PBEsol predicts that orthorhombic TiAgB (space group Cmcm, #63) (-2.4% biaxial strain parallel to (100)) (remark: without LO-TO splitting) has a top optical phonon of 923 cm⁻¹. PET-OMAD-S (machine-learned potential) gives ZrAu2 (space group I4/mmm) (remark: without LO-TO splitting) a top optical phonon of 176 cm⁻¹. HSE06 gives orthorhombic nickel germanide (-1% biaxial strain parallel to (001)) (remark: without LO-TO splitting) a top optical phonon of 283 cm⁻¹. HSE06 gives BaLaMg2 (space group P4/mmm) (remark: without LO-TO splitting) a top optical phonon of 180 cm⁻¹. PET-MAD-S 1.6 (machine-learned potential) gives vanadium aluminum carbide MAX phase (space group P63/mmc, #194) (uniaxial [11-20] strain of -1%) (remark: without LO-TO splitting) a top optical phonon of 709 cm⁻¹. vdW-DF-cx predicts that Sc2RuPt (space group P4/mmm) (remark: without LO-TO splitting) has a top optical phonon of 338 cm⁻¹. HSE06 predicts that tetragonal ordered In0.5Al0.5BN2 (space group I-4, #82) (remark: without LO-TO splitting) has a top optical phonon of 875 cm⁻¹. AM05 gives alpha-lithium oxide (under biaxial strain of +2.4% in the (110) plane, other dimensions fixed) (remark: without LO-TO splitting) a top optical phonon of 509 cm⁻¹. Experimentally, unstrained Li2O (antifluorite, Fm-3m) has a highest zone-centre phonon of 520 cm⁻¹ (powder, Raman spectroscopy). r2SCAN predicts that hexagonal ZrAuIn (space group P63mc, #186) (remark: without LO-TO splitting) has a top optical phonon of 184 cm⁻¹. r2SCAN predicts that tetragonal MgLiCuSnS4 (space group I-4, #82) (+3% biaxial strain parallel to (001)) (remark: without LO-TO splitting) has a top optical phonon of 367 cm⁻¹. HSE06 gives orthorhombic HfNi5 (space group Cmmm, #65) (remark: without LO-TO splitting) a top optical phonon of 259 cm⁻¹. PET-MAD-S 1.6 (machine-learned potential) gives orthorhombic ZrRhPdAu (space group Pmmm, #47) (uniaxial [010] strain of +1.6%) (remark: without LO-TO splitting) a top optical phonon of 189 cm⁻¹. PBEsol gives rhombohedral ordered In0.6Ga0.4P0.6Sb0.4 (space group R3m, #160) (+3% [1-100] uniaxial strain, lateral dimensions fixed) (remark: without LO-TO splitting) a top optical phonon of 334 cm⁻¹. PBEsol predicts that tetragonal MgZrCd (space group P4/nmm, #129) (remark: without LO-TO splitting) has a top optical phonon of 229 cm⁻¹. PBEsol predicts that rhombohedral Ba2LaTaO6 (space group R-3, #148) (remark: without LO-TO splitting) has a top optical phonon of 773 cm⁻¹. PBEsol gives CsNdO2 (space group R-3m) (at 4 GPa) (remark: doubtful: the run may have ended in a false, metastable or unconverged electronic or spin state; without LO-TO splitting) a top optical phonon of 426 cm⁻¹. r2SCAN predicts that Ba4SbICl4 (space group Cm) (+1.5% uniaxial strain along [010]) (remark: without LO-TO splitting) has a top optical phonon of 186 cm⁻¹. r2SCAN predicts that rhombohedral GaSiP (space group R3m, #160) (remark: without LO-TO splitting) has a top optical phonon of 509 cm⁻¹. r2SCAN+D3(BJ) predicts that trigonal TiAs2O6Cl2 (space group P-3, #147) (remark: without LO-TO splitting) has a top optical phonon of 949 cm⁻¹. PBEsol gives orthorhombic Hg3SeTe2 (space group Imm2, #44) (remark: without LO-TO splitting) a top optical phonon of 164 cm⁻¹. r2SCAN gives triclinic ordered InPSTe2.5Se0.5 (space group P1, #1) (uniaxial [010] strain of +0.5%) (remark: without LO-TO splitting) a top optical phonon of 518 cm⁻¹. r2SCAN+D3(BJ) predicts that Zr2S2SeTe (space group P3m1) (remark: without LO-TO splitting) has a top optical phonon of 322 cm⁻¹. HSE06 gives cubic TiTa2Ru (space group F-43m, #216) (external pressure of 9 GPa) (remark: without LO-TO splitting) a top optical phonon of 268 cm⁻¹. HISS+SOC predicts that tetragonal Ca2AuPd (space group P4/mmm, #123) (remark: without LO-TO splitting) has a top optical phonon of 202 cm⁻¹.